First-principles data

Crystal	Space group	Case	Method	Remark	Result	measured
Si2CGe	No. 115	-	DFT-PBEsol	-	density of states within about 0.2 eV of the Fermi level 0.131 states/eV per atom	-
Ta2IrAl	No. 47	-	DFT-r2SCAN	-	density of states within about 0.2 eV of the Fermi level 0.578 states/eV per atom; mean Fermi velocity 4.412 10⁵ m/s	-
Hf2Zr2CN2	No. 160	-0.75% biaxial strain parallel to (0001)	PW91	-	density of states within about 0.2 eV of the Fermi level 0.386 states/eV per atom	-
GaAl	C2/m	+2% biaxial strain in the (001) plane	DFT-r2SCAN	doubtful: the k-mesh, or the interpolation on it, may be too coarse	density of states within about 0.2 eV of the Fermi level 0.353 states/eV per atom	-
θ-TaN	No. 187	-3% equibiaxial strain in (0001), other strain components zero	LAK	-	density of states within about 0.2 eV of the Fermi level 0.021 states/eV per atom; energy relative to the unstrained cell 58.48 meV/atom; mean in-plane stress, positive in tension -29.94 GPa	-
Nb3Co3SnGeSi2	No. 6	[100] axis strained by +2%, remaining dimensions unchanged	DFT-r2SCAN	doubtful: the cells may differ in a second way, such as a distortion that only some of them made, so their differences needn't come from the stated change	density of states within about 0.2 eV of the Fermi level 0.817 states/eV per atom; energy relative to the unstrained cell 3.009 meV/atom; uniaxial stress, positive in tension 3.137 GPa	-
CdO	No. 129	-	rVV10	doubtful	density of states within about 0.2 eV of the Fermi level 0.148 states/eV per atom	-
RuNiCu	No. 107	-	DFT-PBEsol	-	density of states within about 0.2 eV of the Fermi level 1.196 states/eV per atom; mean Fermi velocity 2.918 10⁵ m/s; shear modulus (Hill average) 93.65 GPa; Young's modulus (Hill average) 247.5 GPa; elastic constant C11 358.0 GPa; elastic constant C12 169.7 GPa	-
CoNi2Si6	Immm	+2% uniaxial strain along [010], other dimensions held	DFT (LDA)	-	density of states within about 0.2 eV of the Fermi level 0.163 states/eV per atom	-
HfMoCN	No. 156	-3.6% equibiaxial strain in (0001), other strain components zero	DFT-r2SCAN	-	density of states within about 0.2 eV of the Fermi level 0.745 states/eV per atom; mean Fermi velocity 3.085 10⁵ m/s; energy relative to the unstrained cell 50.12 meV/atom; mean in-plane stress, positive in tension -19.78 GPa	-
MoReTe4	-	2D slab	DFT-r2SCAN	-	density of states within about 0.2 eV of the Fermi level 0.326 states/eV per atom	-
HfRh3	Pm-3m	at 12 GPa	DFT-r2SCAN	-	density of states within about 0.2 eV of the Fermi level 0.737 states/eV per atom; mean Fermi velocity 4.973 10⁵ m/s; melting point 2677 K	HfRh3 (Pm-3m) at ambient pressure: melting point = 2278 K (quoted from Okamoto's review of the experimental Hf-Rh phase diagram)